Calculated properties

Q: What does GGA-PBE give for La2Co2I (P-6m2)?
A: The volume is 26 Å³/atom.

Q: What does MACE-MPA-0 (machine-learned potential) give for tetragonal Al₃As₂Sb (I-4m2) ([001] axis strained uniaxially by +1.5%)?
A: The volume is 25 Å³/atom.

Q: What does SCAN give for cubic PtSi (P2₁3)?
A: The volume is 15 Å³/atom.
Measurements on PtSi (Pnma) find a volume of 14.95 Å³/atom (diffraction).

Q: What does PET-MAD-S 1.6 (machine-learned potential) give for hexagonal SrTiZn₆Ge₃ (P-6)?
A: The volume is 17 Å³/atom.

Task: estimate the GGA-PBEsol result for trigonal PbSn₂SSe₂ (P-3m1) (ε_biax = -1.2% in the (11-20) plane).
Answer: volume 26 Å³/atom

Q: What does MACE-MPA-0 (machine-learned potential) give for orthorhombic Pt₃ZnO₆ (Cmmm)?
A: The volume is 12 Å³/atom.

Task: estimate the GGA-PBE result for VSn3S8 (R-3m).
Answer: volume 23 Å³/atom

Task: estimate the GGA-PBE result for YTiCo11 (Imm2).
Answer: volume 12 Å³/atom

Task: estimate the MACE-MPA-0 (machine-learned potential) result for tetragonal HfTiO₄ (P-4m2).
Answer: volume 11 Å³/atom

Q: What does DFT-LDA give for tetragonal GeSnHf₂O₆ (P4/mmm) (at a pressure of 2 GPa)?
A: The volume is 13 Å³/atom.

Q: What does PET-OMat-S (machine-learned potential) give for hexagonal InBiS₂ (P-6m2) (at a pressure of 6 GPa)?
A: The volume is 25 Å³/atom.

Task: estimate the GGA-PBE result for AgHgAsS3 (Cc).
Answer: volume 24 Å³/atom
Measurements on AgHgAsS3 (Cc) find a volume of 21.86 Å³/atom (diffraction).

Q: What does PET-MAD-S 1.6 (machine-learned potential) give for tetragonal K₂ZrWO₆ (P4/mmm) (ε_biax = -1.6% in the (100) plane)?
A: The volume is 13 Å³/atom.

Task: estimate the PET-OMat-S (machine-learned potential) result for orthorhombic AlNbO₄ (Cmmm) (ε_biax = +2% in the (001) plane).
Answer: volume 11 Å³/atom

Q: What does GGA-PBEsol give for Nb3Mo3PtAl (Pmm2)?
A: The volume is 16 Å³/atom.

Task: estimate the GGA-PBE result for tetragonal SrMn₉Ge₂ (I4₁/amd).
Answer: volume 14 Å³/atom